DFT results

According to SevenNet-0+D3(BJ) (machine-learned potential), YScInN3 in P3m1 has a lowest optical phonon at the zone centre (negative if imaginary) of 108.9 cm⁻¹.
At the PET-OMat-S (machine-learned potential) level, PbSiC2 in P3m1 shows a lowest optical phonon at the zone centre (negative if imaginary) of 137.2 cm⁻¹.
At the DFT-PBEsol level, Hf2CN in R-3m shows a lowest optical phonon at the zone centre (negative if imaginary) of 126.5 cm⁻¹.
According to MACE-MPA-0 (machine-learned potential), AlNO4 in P21 has a lowest optical phonon at the zone centre (negative if imaginary) of 55.51 cm⁻¹.
According to DFT-PBEsol, RhCuAl2 in P4/mmm ((001) plane strained biaxially by +2%) has a lowest optical phonon at the zone centre (negative if imaginary) of 127.7 cm⁻¹.
According to DFT-PBEsol, Al2PAs in R3m has a lowest optical phonon at the zone centre (negative if imaginary) of 85.16 cm⁻¹, a mean electronic relative permittivity of 8.905, a long-wavelength refractive index (mean over directions) of 2.984 and a birefringence (extraordinary less ordinary index) of -0.002.
At the DFT-PBE level, MgSnN2 in R3m (in the MgGeN2 lattice) shows a lowest optical phonon at the zone centre (negative if imaginary) of 84.17 cm⁻¹.
At the PET-OMat-S (machine-learned potential) level, Sr2GaTaO6 in Fm-3m (+3% biaxial strain in the (110) plane, other dimensions held) shows a lowest optical phonon at the zone centre (negative if imaginary) of -91.53 cm⁻¹.
According to DFT-PBE, MgZn2S2Se in P3m1 ((0001) plane strained biaxially by +1.5%) has a lowest optical phonon at the zone centre (negative if imaginary) of 55.07 cm⁻¹, a mean electronic relative permittivity of 5.674 and a long-wavelength refractive index (mean over directions) of 2.382.
At the PET-MAD-S 1.6 (machine-learned potential) level, C11b NbSi2 in I4/mmm shows a lowest optical phonon at the zone centre (negative if imaginary) of 272.0 cm⁻¹.
At the PET-MAD-S 1.6 (machine-learned potential) level, VZn2Al in P4/mmm (-3% biaxial (100) strain at constant perpendicular cell length) shows a lowest optical phonon at the zone centre (negative if imaginary) of 186.9 cm⁻¹.
According to PET-OMat-S (machine-learned potential), Ba2SiVS6 in P-3m1 has a lowest optical phonon at the zone centre (negative if imaginary) of -89.14 cm⁻¹.
According to PBE+D3(BJ), cubic AlSb (+0.8% [110] uniaxial strain) has a lowest optical phonon at the zone centre (negative if imaginary) of 315.4 cm⁻¹.
At the MACE-MPA-0 (machine-learned potential) level, SrBaNb2O6 in P4/mmm shows a lowest optical phonon at the zone centre (negative if imaginary) of 40.38 cm⁻¹.
At the PET-OMAD-S (machine-learned potential) level, MgSiAs2 in P3m1 shows a lowest optical phonon at the zone centre (negative if imaginary) of 62.42 cm⁻¹.
At the DFT-r2SCAN level, SrGaGeH in P3m1 ((10-10) plane strained biaxially by -2%) shows a lowest optical phonon at the zone centre (negative if imaginary) of 121.2 cm⁻¹.
According to PET-MAD-S 1.6 (machine-learned potential), Ti2Si2MoC5 in R3m has a lowest optical phonon at the zone centre (negative if imaginary) of 89.75 cm⁻¹.
At the PET-MAD-S 1.6 (machine-learned potential) level, Cu2O in Pn-3m ((110) plane strained biaxially by +2.4%) shows a lowest optical phonon at the zone centre (negative if imaginary) of 58.32 cm⁻¹.
According to PBE+U, cubic perovskite SnHfO3 has a lowest optical phonon at the zone centre (negative if imaginary) of -164.1 cm⁻¹, a mean electronic relative permittivity of 7.382, a long-wavelength refractive index (mean over directions) of 2.717 and a birefringence (extraordinary less ordinary index) of 0.000.
According to PBEsol+U, Cu3In2ScO6 in P-3m1 has a lowest optical phonon at the zone centre (negative if imaginary) of 23.35 cm⁻¹.
At the MACE-MPA-0 (machine-learned potential) level, Sc3InO6 in R3 shows a lowest optical phonon at the zone centre (negative if imaginary) of 158.6 cm⁻¹.
According to DFT-PBE, Sr2MgWO6 in I4/m (-1% biaxial strain in the (001) plane) has a lowest optical phonon at the zone centre (negative if imaginary) of 44.87 cm⁻¹.
According to PET-OMat-S (machine-learned potential), a sheet of MoSe2 has a lowest optical phonon at the zone centre (negative if imaginary) of 162.1 cm⁻¹.
According to MACE-MPA-0 (machine-learned potential), a two-dimensional crystal of ZrSe2 (uniaxially strained by -1.2% along a shortest lattice vector) has a lowest optical phonon at the zone centre (negative if imaginary) of 122.4 cm⁻¹.
According to DFT-PBEsol, CuAu-ordered InGaSb2 in P-4m2 (+1.6% uniaxial strain along [100]) has a lowest optical phonon at the zone centre (negative if imaginary) of 42.51 cm⁻¹.
At the DFT-PBEsol level, PbTaGe2 in Pmm2 shows a lowest optical phonon at the zone centre (negative if imaginary) of -78.49 cm⁻¹.
According to PET-OMat-S (machine-learned potential), Co4SiGe3 in Pm has a lowest optical phonon at the zone centre (negative if imaginary) of 103.2 cm⁻¹.
At the Stillinger-Weber (force field) level, Zn6SeSTe4 in P3 shows a lowest optical phonon at the zone centre (negative if imaginary) of 72.79 cm⁻¹.
At the DFT-PBEsol level, ZrVN2 in P-3m1 ((0001) plane strained biaxially by -3%) shows a lowest optical phonon at the zone centre (negative if imaginary) of 195.0 cm⁻¹.
At the DFT-PBEsol level, YAlO3 in Imma (+0.75% uniaxial strain along [001]) shows a lowest optical phonon at the zone centre (negative if imaginary) of 113.3 cm⁻¹, a mean electronic relative permittivity of 4.265 and a long-wavelength refractive index (mean over directions) of 2.065. When unstrained YAlO3 (Pnma) is measured, the refractive index is 1.95. When unstrained YAlO3 (orthorhombic distorted perovskite (Pbnm), Pnma) is measured, the electronic permittivity is 3.7 (single crystal, along c, 300 K, spectroscopic ellipsometry).
At the PET-MAD-S 1.6 (machine-learned potential) level, CuAlSSe in Pmm2 shows a lowest optical phonon at the zone centre (negative if imaginary) of 84.39 cm⁻¹.
According to MACE-MPA-0 (machine-learned potential), Cu2InGaO4 in P-3m1 (+2.4% biaxial (0001) strain at constant perpendicular cell length) has a lowest optical phonon at the zone centre (negative if imaginary) of 40.28 cm⁻¹.